Formula, Space group, System, Theory, Remark, Mean atomic volume [Å³ per atom], expt.
Cs₂TaI₆, P3̄m1, -, GGA-PBEsol, -, 40.6, -
D03 Fe₃Si, -, [001] axis strained uniaxially by -2.4%, HSE06, doubtful, 12.2, unstrained Fe3Si (Fm-3m): volume = 11.24 Å³/atom (diffraction)
Ag₅Au₂SnSb, Imm2, -, OFR2, -, 19.4, -
MnTe₂, Fd3̄m, -, SCAN+rVV10, -, 26.9, MnTe2 (Pa-3): volume = 27.89 Å³/atom (diffraction)
bcc In, -, -, r²SCAN, -, 26.6, In (I4/mmm): volume = 25.49 Å³/atom (diffraction)
LuAuO2, R-3m, -, r²SCAN, -, 15.7, -
As₂Se₃, C2/m, -, HSE06+D3, -, 24.1, volume = 23.13 Å³/atom (diffraction)
CrC2, P6/mmm, -, OFR2, not the ground state, 8.0, -
BaPbTi₂O₆, Amm2, at p = 5 GPa, GGA-PBEsol, -, 12.1, -
AuCu₅, Pmmn, -, PET-OMat-S (machine-learned potential), -, 12.9, -
MgZnPt₃Si, R3m, -, GGA-PBEsol, -, 15.5, -
Ba₃SrMg₄, P4/mmm, [001] axis strained uniaxially by +1.5%, SevenNet-l3i5 (machine-learned potential), -, 40.5, -
WMoPd₄, P4/mmm, -, PET-OMat-S (machine-learned potential), -, 15.3, -
Pb₃Ge₅Se₂Te₆, Cm, -, GGA-PBEsol, -, 27.6, -
TiZn₂Al₅, C2/m, (010) in-plane biaxial strain of -1%, HSEsol, -, 15.5, -
CoNiC2, Pm, -, PET-OMat-S (machine-learned potential), -, 8.1, -